Compound  Symmetry  System  Theory  Remark  Result  lab value
Gd6Ga2CO  Fm-3m  -  HSE06  -  density of states within about 0.4 eV of the Fermi level 0.256 states/eV per atom; spin polarisation near the Fermi level 32.14 %; largest spin moment on one atom 7.090 μB  -
LiSn2I5  C2  -  HSE06  -  computed smallest direct gap 1.915 eV  -
BaLa2SnO6  R3  -  r2SCAN  -  static dielectric constant 18.3  -
LaMo2Si2C  P4/mmm  -  LDA  doubtful: it includes the strain energy of another functional's geometry  formation energy -0.53 eV per atom  -
NiSiO3  R3c  -  r2SCAN  -  lowest optical phonon at the zone centre (negative if imaginary) 234.0 cm⁻¹  -
VCdBr4  C2/m  -  PBEsol+SOC  -  largest spin moment on one atom 2.599 μB; largest orbital moment on one atom, in size 0.014 μB  -
PtPdCo4  F-43m  -  r2SCAN  -  volume 12.4 Å³ per atom  -
chalcopyrite CuAlSe2  I-42d  +0.75% uniaxial strain along [110]  PET-OMat-S (machine-learned potential)  without LO-TO splitting  highest zone-center phonon frequency 348 cm⁻¹  -
Ta3Nb5AlGaGe2  P1  -  HSE06  -  computed band gap 0.00 eV  -
GaSnIO6  P312  -  evGW0@r²SCAN  -  computed band gap 2.79 eV  -
TiPt5  Cmmm  using the TiRu5 cell parameters  r²SCAN+SOC  -  density of states within about 0.2 eV of the Fermi level 0.674 states/eV per atom  -
TiRh2Ge2  I4/mmm  +3% biaxial strain parallel to (001), zero out-of-plane strain  HSE06  -  computed band gap 0.00 eV  -
SiAs  I4mm  -  HSE06  without LO-TO splitting  highest zone-center phonon frequency 356 cm⁻¹  -
CaLiAl  P-62m  using the CaMgAl cell parameters  HSEsol  -  computed band gap 0.00 eV  -
TaAl  P-6m2  -  r2SCAN  -  formation energy -0.22 eV per atom  TaAl (phase not stated): formation enthalpy -19.2 kcal/mol, or -0.416 eV/atom (298 K)
Cs3RbN6I2  P4  -  rMS-RPBEl  doubtful  hole mass (harmonic mean over directions) 5.625 m_e  -
Ga5As4Sb  I-4m2  -  PBEsol  -  formation energy -0.26 eV per atom  -
Nb3Rh  Pm-3n  -  vdW-DF3-opt1  -  computed band gap 0.00 eV  band gap 0 eV (A15, a metal, no gap)
Pb3Si5  I-42m  -  LDA  doubtful: it includes the strain energy of another functional's geometry  formation energy 0.35 eV per atom  -
BeZnSi2As4  I-4  -  N12  -  volume 19.6 Å³ per atom  -
CaO2  C2/c  +1% uniaxial strain along [010]  PBEsol  -  energy relative to the unstrained cell 0.490 meV/atom; uniaxial stress, positive in tension 1.296 GPa  -
D0c Pt3Al  -  -  r2SCAN  -  formation energy -0.73 eV per atom  Pt3Al (P4/mbm): formation enthalpy -280 kJ/mol, or -0.7255 eV/atom (quoted from the de Boer 1988 and Pretorius 1991 compilations)
PbTe  P21/m  at 1.5 GPa  r2SCAN  -  density 8.239 g/cm³; mean distance to the nearest neighbour 3.231 Å; mean distance from the Te site to its 5 nearest neighbours 3.231 Å  PbTe (halite type, Fm-3m) at ambient pressure: density 8.27 g/cm³ (X-ray density)
ZrPtSi2  R-3m  -  HSE06  -  formation energy -0.82 eV per atom  -